Crystal & Symmetry & System & Functional & Remark & Average volume per atom [Å3/atom] & expt. \\
\hline
Al$_{2}$Bi$_{3}$Ga$_{3}$Sb$_{2}$ & C2 & - & GGA-PBEsol & - & 31 & - \\
PSiTa & P4/nmm & - & LDA & - & 15 & - \\
Ge$_{7}$Si & Pmm2 & - & PET-OMat-S (machine-learned potential) & - & 23 & - \\
GeHfMo & Pnma & ε$_{biax}$ = -0.5% in the (010) plane & r²SCAN & - & 17 & - \\
CsLiCdSe2 & I-4m2 & - & AM05 & - & 28 & - \\
CsBeBrCl2 & Cc & -2.4% uniaxial strain along [100] & PET-OMat-S (machine-learned potential) & doubtful: it relaxed to a cell whose proportions differ from the given one's by over 8% & 34 & - \\
CdGaIrRh & F$\bar{4}$3m & - & PET-OMat-S (machine-learned potential) & - & 16 & - \\
W4Ag & I4/m & - & PET-OMAD-S (machine-learned potential) & - & 16 & - \\
GeNi$_{2}$Y & P6$_{3}$/mmc & - & r²SCAN & - & 16 & - \\
CdTe$_{2}$Zn & Pmm2 & - & r2SCAN+rVV10 & - & 31 & - \\
Pt$_{5}$Ta & C2/m & ε$_{biax}$ = -3% in the (001) plane & MACE-MPA-0 (machine-learned potential) & - & 15 & - \\
t-O$_{2}$Zr & - & ε_[001] = -2%, uniaxial & GGA-PBEsol & - & 11 & unstrained O2Zr (P42/nmc): volume 11.16 Å³/atom (diffraction) \\
Hf$_{2}$TaZr & Fm$\bar{3}$m & - & optB88-vdW & - & 21 & - \\
NbRh & P2/m & - & HSE06 & - & 15 & NbRh (P4/mmm): volume 15.38 Å³/atom (diffraction) \\
LuAuTe2 & R-3m & - & BLYP & - & 38 & - \\
AgLu$_{2}$Pt & P4/mmm & - & PET-OMat-S (machine-learned potential) & - & 21 & - \\
MgPb$_{2}$Se$_{3}$ & P$\bar{3}$m1 & ε$_{biax}$ = +1.2% in the (0001) plane & LDA & - & 25 & - \\
Ca$_{2}$CuO$_{3}$ & Immm & ε$_{biax}$ = -1% in the (100) plane & CHGNet 0.3.0 (machine-learned potential) & - & 13 & unstrained Ca2CuO3 (Immm): volume 12.56 Å³/atom (diffraction) \\
Al$_{2}$As$_{3}$B$_{5}$P$_{4}$ & R3m & - & GFN1-xTB (tight binding) & - & 15 & - \\
F$_{2}$OSe & P2$_{1}$/m & - & optB86b-vdW & - & 16 & F2OSe (Pca21): volume 16.44 Å³/atom (diffraction) \\
S$_{3}$SeSn$_{2}$ & P$\bar{1}$ & ε$_{biax}$ = +0.8% in the (100) plane & r2SCAN+D3(BJ)-ATM & - & 25 & - \\
CaClI & C2/m & +3% uniaxial strain along [001] & PBEsol+D3 & - & 33 & - \\
Al$_{2}$Be$_{2}$NP$_{5}$Si$_{2}$ & P1 & - & SevenNet-l3i5 (machine-learned potential) & - & 16 & - \\
MoRh & P4/mmm & - & PET-OMat-S (machine-learned potential) & - & 15 & - \\
Ge$_{4}$MoW & Cmmm & - & PET-OMAD-S (machine-learned potential) & - & 15 & - \\
Ca2Ga2O5 & Fmmm & - & SevenNet-l3i5 (machine-learned potential) & - & 13 & - \\
AsCdSeTl & R3m & - & r²SCAN & - & 30 & - \\
AgAl$_{6}$La & P4/mmm & - & r2SCAN+SOC & - & 20 & - \\
rutile O$_{2}$Sn & - & ε_[110] = -0.8%, uniaxial & AM05 & - & 12 & unstrained O2Sn (P42/mnm): volume 11.92 Å³/atom (diffraction) \\
AuPtScZn & F$\bar{4}$3m & - & HSE06 & - & 17 & - \\
Nb2IrPt5 & I4/mmm & -3% uniaxial strain along [100] & r2SCAN+SOC & - & 15 & - \\
ε-Ti2N & P42/mnm & - & GGA-PBEsol & - & 12 & volume 12.37 Å³/atom (diffraction) \\